Simulation summary

When fluorite-type nickel disilicide is calculated with RPBE, the computed bandgap is 0.00 eV. We ran LDA on orthorhombic SnTiO2Se (No. 25) and found that its lowest optical phonon frequency at Γ (imaginary shown as negative) is -122.3 cm-1. We ran PBE on BiScO3 (I4/mcm) and found that its lowest optical phonon frequency at Γ (imaginary shown as negative) is -205.9 cm-1. When Y2CoGa8 (P4/mmm) (-2% uniaxial strain along [001]) is calculated with PBE, the volume per atom is 18.1 A^3/atom. We ran r2SCAN on monoclinic Ta5NbC2N4 (No. 8) (remark: doubtful: it includes the strain energy of another functional's geometry) and found that its formation energy per atom is -1.04 eV atom⁻¹. We ran PBE0 on rock-salt lead(II) telluride and found that its computed bandgap is 1.74 eV. As measured, PbTe (Fm-3m) has a band gap of 0.32 eV (rock salt, 300 K, earlier experiment). We ran PBEsol on tetragonal BaFCl (No. 129) and found that its hole effective mass m_h* harmonically averaged over directions is 1.409 m_e. We ran PBE on rhombohedral cesium hexafluoroniobate(V) (No. 148) (remark: doubtful; without LO-TO splitting) and found that its top zone-centre optical mode is 641 cm-1. We ran r2SCAN on tetragonal LaBiAl2O6 (No. 132) (under 8 GPa) and found that its computed min. direct gap is 3.634 eV. When monoclinic CdCr4O7 (No. 15) is calculated with PBE+U, the magnetic moment per atom is 1.00 μ_B/atom. We ran PBE+rVV10L on MnSe (P63/mmc) (remark: not the ground state) and found that its computed bandgap is 0.00 eV. As measured, MnSe (NaCl type, Fm-3m) has a band gap of 2.5 eV. We ran LDA on trigonal VSnS4 (No. 164) and found that its electronic density of states near the Fermi level (within about 0.4 eV) is 0.418 states/eV per atom, its spin polarization around the Fermi energy is 72.38 % and its maximum atom-resolved spin moment is 1.317 μ_B. We ran PBEsol on tetragonal YScGaN3 (No. 107) (remark: doubtful) and found that its hole effective mass m_h* harmonically averaged over directions is 0.394 m_e. We ran PBEsol on Sb2B3N5 (R3m) (at 2.5 GPa) and found that its ΔV/V_0 is -1.390 %. We ran PBEsol on trigonal Mg2BeZn3Te6 (No. 156) and found that its hole effective mass m_h* harmonically averaged over directions is 0.276 m_e. When fluorite iridium dioxide (No. 225) is calculated with optB88-vdW, the volume per atom is 10.1 A^3/atom. When IrO2 (P42/mnm) is measured, the volume is 10.68 Å³/atom (diffraction). When trigonal Ta3Nb3Ru2C4 (No. 164) (uniaxial strain ∥ [1-100]: -1%) is calculated with PBE, the electronic density of states near the Fermi level (within about 0.4 eV) is 0.560 states/eV per atom, the E_strained − E_unstrained is 1.478 meV/atom and the tension-positive uniaxial stress is -3.502 GPa. We ran SCAN on Co2Pd (I4/mcm) and found that its electronic density of states near the Fermi level (within about 0.2 eV) is 1.161 states/eV per atom, its spin polarization around the Fermi energy is -78.84 % and its maximum atom-resolved spin moment is 2.084 μ_B. When cubic Ba2ZrPbO6 (No. 225) ((111)-plane biaxial strain: -0.75%) is calculated with PBE, the hole effective mass m_h* harmonically averaged over directions is 1.250 m_e. When Ba2SbVO6 (P4/mmm) (spins ferromagnetic) is calculated with HSE06, the maximum atom-resolved spin moment is 1.671 μ_B. When O3-NaRhO2 (R-3m) (+1.5% biaxial strain in the (0001) plane) is calculated with PET-OMat-S (machine-learned potential), the E_strained − E_unstrained is 4.295 meV/atom and the mean in-plane stress (negative in compression) is 4.106 GPa. We ran PET-OMAD-S+D3(BJ) (machine-learned potential) on monoclinic Hf2ZrTiO8 (No. 6) (uniaxial strain ∥ [001]: -3.6%) and found that its volume per atom is 10.7 A^3/atom. When 4H-germanium is calculated with PBEsol, the Voigt–Reuss–Hill shear modulus is 45.33 GPa, the E_Hill is 110.3 GPa, the C11 is 129.3 GPa, the C12 is 35.41 GPa, the C13 is 28.37 GPa and the C33 is 142.2 GPa. Experimentally, Ge (Fd-3m) has a shear modulus of 55 GPa (polycrystal, 298 K) and a Young's modulus of 130 GPa. We ran PBEsol on MgCdSnGeO6 (R3) (+1% uniaxial strain along [1-100]) and found that its a-axis length is 5.287 Å, its unit-cell parameter c is 13.74 Å, its volumetric mass density is 6.393 g/cm^3, its nearest-neighbor distance averaged over all atoms is 1.972 Å, its shortest Cd–neighbor distance in the first coordination shell is 2.168 Å and its distance from Cd to its farthest first-shell neighbor is 2.175 Å. When SrHgPBr (Pmm2) (+2% uniaxial strain along [001]) is calculated with PET-OMAD-S+D3(BJ) (machine-learned potential) (remark: without LO-TO splitting), the top zone-centre optical mode is 347 cm-1. We ran GW (G0W0@PBE) on fluorite hafnium dioxide and found that its computed bandgap is 5.31 eV. In the lab, HfO2 (phase not stated) shows a band gap of 5.9 eV. We ran HSE06@PBE on hexagonal dipotassium telluride (No. 194) and found that its computed min. direct gap is 2.553 eV. When trigonal TaWAl2N4 (No. 156) is calculated with revPBE (remark: doubtful: it includes the strain energy of another functional's geometry), the formation energy per atom is -0.54 eV atom⁻¹. We ran HSE06@PBE on a 2D slab of ordered MoTe1.5S0.5 and found that its computed min. direct gap is 1.649 eV. When tetragonal Li5AgO2S (No. 123) (uniaxial strain ∥ [100]: +1.5%) is calculated with optB88-vdW, the E_strained − E_unstrained is 0.774 meV/atom and the tension-positive uniaxial stress is 1.210 GPa. When rhombohedral Y2ZnP2Br2 (No. 160) is calculated with PBE, the formation energy per atom is -1.18 eV atom⁻¹. We ran PBE on trigonal CsTlTiCl6 (No. 156) and found that its lowest optical phonon frequency at Γ (imaginary shown as negative) is 16.48 cm-1.